First-principles data

Task: estimate the WC result for barium hexafluorotitanate (BaTiF₆) [R3̄m, no. 166].
Answer: mean atomic volume 14.1 A^3/atom

Q: What does PBEsol give for MgBaS₂ [P4/mmm, no. 123]?
A: The arithmetic mean of the Voigt and Reuss shear moduli is 30.27 GPa, the Young's modulus (Voigt–Reuss–Hill average) is 76.52 GPa, the highest zone-center phonon frequency of the computed cell is 287.6 cm-1, the Hill-averaged Poisson ratio is 0.264, the v_L (polycrystal) is 5.119 km s⁻¹ and the v_t (polycrystal) is 2.898 km s⁻¹.

Task: estimate the rSCAN result for TaNbB2 [P-6m2].
Answer: calculated E_g 0.00 eV

Task: estimate the PBEsol result for Sc3AlN4 [I4/mmm].
Answer: calculated minimum vertical band gap 0.269 eV

Q: What does r2SCAN give for WMoAgAl5 [P4/mmm]?
A: The arithmetic mean of the Voigt and Reuss shear moduli is 99.88 GPa, the Young's modulus (Voigt–Reuss–Hill average) is 247.3 GPa, the elastic stiffness constant C11 is 254.6 GPa, the elastic stiffness constant C12 is 150.3 GPa, the elastic stiffness constant C13 is 77.74 GPa and the elastic stiffness constant C33 is 297.6 GPa.

Q: What does PBEsol give for B1 hafnium carbide (under 8 GPa)?
A: The a-axis length is 4.560 angstrom, the density ρ is 13.34 g cm⁻³, the average distance from each atom to its closest neighbor is 2.280 angstrom, the d_min(Hf–first shell) is 2.280 angstrom, the distance from hafnium to the furthest atom in its first coordination sphere is 2.280 angstrom and the ΔV/V_0 is -2.992 %.
As measured, HfC (Fm-3m) at ambient pressure has a = 4.64 Å (powder, X-ray diffraction). As measured, HfC (cubic, Fm-3m) at ambient pressure has a density of 12.76 g/cm³ (theoretical (fully dense)).

Task: estimate the HSEsol result for Cu2O [Pn-3m].
Answer: calculated minimum vertical band gap 2.087 eV
As measured, it has a band gap of 2.2 eV (0 K).

Q: What does PBE+D3(BJ) give for In4AsN3 [P-43m]?
A: The calculated E_g is 0.00 eV.

Task: estimate the HSE06@PBE result for Ca3BN3 [P4/mmm] (-3.6% biaxial strain in the (001) plane, other dimensions held).
Answer: calculated E_g 1.64 eV

Q: What does PBEsol give for ReC2 [P63/mmc] (on the lattice of ReB2)?
A: The mean density of states in a window of roughly ±0.2 eV centred on E_F is 0.591 states/eV per atom.

Task: estimate the PBEsol result for xenotime yttrium phosphate (remark: without LO-TO splitting).
Answer: highest Γ-point phonon frequency 1031 cm-1
In experiments on it, the highest zone-centre phonon is 1058 cm⁻¹ (Raman).

Q: What does GLLB-SC give for zinc-blende boron arsenide (under 2.5 GPa)?
A: The electron effective mass is 0.29 mₑ.

Q: What does PBEsol give for ordered RbI₀.₇₅Cl₀.₂₅ [Pm3̄m, no. 221]?
A: The mean atomic volume is 45.9 A^3/atom.

Q: What does PET-OMAD-S (machine-learned potential) give for L12 trititanium aluminide [Pm3̄m, no. 221]?
A: The arithmetic mean of the Voigt and Reuss shear moduli is 44.87 GPa, the Young's modulus (Voigt–Reuss–Hill average) is 117.6 GPa, the highest zone-center phonon frequency of the computed cell is 300.6 cm-1, the mixing enthalpy (reference states: Al and Ti, both in space group Fm3̄m) is -303.1 meV per atom, the Hill-averaged Poisson ratio is 0.311 and the v_L (polycrystal) is 6.097 km s⁻¹.
In the lab, Ti3Al (P63/mmc) shows a shear modulus of 59 GPa and a Poisson's ratio of 0.31 (polycrystal, 298 K). In the lab, Ti3Al (α2, P63/mmc) shows a Young's modulus of 145 GPa.

Task: estimate the PBEsol result for rock-salt LaSb [Fm-3m].
Answer: elastic stiffness constant C44 17.99 GPa, Hill-averaged Poisson ratio 0.271, v_L (polycrystal) 3.915 km s⁻¹, v_t (polycrystal) 2.195 km s⁻¹ and θ_D from elastic constants 225.4 K
As measured, it has a Debye temperature of 211 K.

Q: What does PET-MAD-S 1.6 (machine-learned potential) give for ZnMg₂ [Fm3̄m, no. 225]?
A: The formation energy per atom is 0.05 eV/atom.

Q: What does MACE-MPA-0 (machine-learned potential) give for TiCuAl2 [P4/mmm] (remark: without LO-TO splitting)?
A: The highest Γ-point phonon frequency is 339 cm-1.

Task: estimate the MACE-MPA-0 (machine-learned potential) result for CdTi₂ [I4/mmm, no. 139] (under biaxial strain of +1.6% in the (001) plane, other dimensions fixed).
Answer: lowest zone-center optical phonon frequency (negative if imaginary) 102.9 cm-1

Task: estimate the r2SCAN result for D022 tantalum trialuminide (remark: doubtful).
Answer: resistivity ρ at 300 K 23.0 μΩ·cm
When TaAl3 (I4/mmm) is measured, the resistivity is 141.9 μΩ cm.

Task: estimate the PET-OMAD-S (machine-learned potential) result for NbVC [P3m1, no. 156].
Answer: elastic stiffness constant C44 44.95 GPa, Hill-averaged Poisson ratio 0.349, v_L (polycrystal) 6.466 km s⁻¹, v_t (polycrystal) 3.116 km s⁻¹ and θ_D from elastic constants 452.8 K

Q: What does r2SCAN give for vacancy-ordered double perovskite cesium hexachlorostannate ((001) biaxial strain, ε = -1%)?
A: The mean atomic volume is 31.4 A^3/atom.
When unstrained Cs2SnCl6 (Fm-3m) is measured, the volume is 30.77 Å³/atom (diffraction).

Task: estimate the r2SCAN result for AgAl [P3m1, no. 156].
Answer: resistivity ρ at 300 K 8.8 μΩ·cm

Task: estimate the AM05 result for NbMo [Pm-3m] (remark: doubtful).
Answer: mean Fermi speed 8.664 10⁵ m/s

Task: estimate the PBEsol result for B2 rhodium aluminide [Pm3̄m, no. 221] (under 3 GPa).
Answer: mean density of states in a window of roughly ±0.2 eV centred on E_F 0.268 states/eV per atom, mean Fermi speed 5.168 10⁵ m/s, arithmetic mean of the Voigt and Reuss shear moduli 105.7 GPa, Young's modulus (Voigt–Reuss–Hill average) 274.4 GPa, elastic stiffness constant C11 334.5 GPa and elastic stiffness constant C12 173.1 GPa

Q: What does PBEsol give for rock-salt rubidium hydride?
A: The bulk modulus B is 12 GPa.
When RbH (Fm-3m) is measured, the bulk modulus is 10 GPa (powder, high-pressure X-ray diffraction).

Task: estimate the PBEsol result for beta1-trinickel silicide.
Answer: a-axis length 3.461 angstrom, density ρ 8.178 g cm⁻³, average distance from each atom to its closest neighbor 2.447 angstrom, d_min(Si–first shell) 2.447 angstrom and distance from silicon to the furthest atom in its first coordination sphere 2.447 angstrom
Measurements on it find a = 3.5 Å (L1_2) and a density of 7.857 g/cm³ (X-ray).

Task: estimate the MS2 result for hcp Hf [P63/mmc].
Answer: mean atomic volume 21.7 A^3/atom
As measured, it has a volume of 22.38 Å³/atom (diffraction).

Q: What does Stillinger-Weber (force field) give for ordered ZnS₀.₅Te₀.₅ [R3m, no. 160] (-1% strain applied along the [0001] axis)?
A: The energy relative to the unstrained structure is 0.738 meV per atom and the tension-positive uniaxial stress is -0.967 GPa.

Q: What does PW91 give for zinc-blende ZnS [F4̄3m, no. 216] (under 4.5 GPa)?
A: The calculated minimum vertical band gap is 2.417 eV.
In the lab, ZnS (sphalerite, F-43m) at ambient pressure shows a band gap of 3.7 eV (0 K).

Task: estimate the optB88-vdW result for rock-salt CaSe [Fm-3m] (+1.5% uniaxial strain along [001]).
Answer: directional harmonic mean hole mass ⟨1/m_h*⟩⁻¹ 0.398 mₑ, energy relative to the unstrained structure 1.899 meV per atom and tension-positive uniaxial stress 1.514 GPa

Q: What does PW91 give for hcp Y [P63/mmc] (at 4 GPa)?
A: The mean density of states in a window of roughly ±0.2 eV centred on E_F is 1.853 states/eV per atom and the mean Fermi speed is 2.642 10⁵ m/s.

Q: What does PBEsol give for Ag3Pt [Pm-3m]?
A: The mean density of states in a window of roughly ±0.4 eV centred on E_F is 0.327 states/eV per atom, the arithmetic mean of the Voigt and Reuss shear moduli is 40.63 GPa, the Young's modulus (Voigt–Reuss–Hill average) is 112.0 GPa, the highest zone-center phonon frequency of the computed cell is 187.9 cm-1, the mixing enthalpy (reference states: Pt and Ag, both in space group Fm3̄m) is 13.96 meV per atom and the Hill-averaged Poisson ratio is 0.378.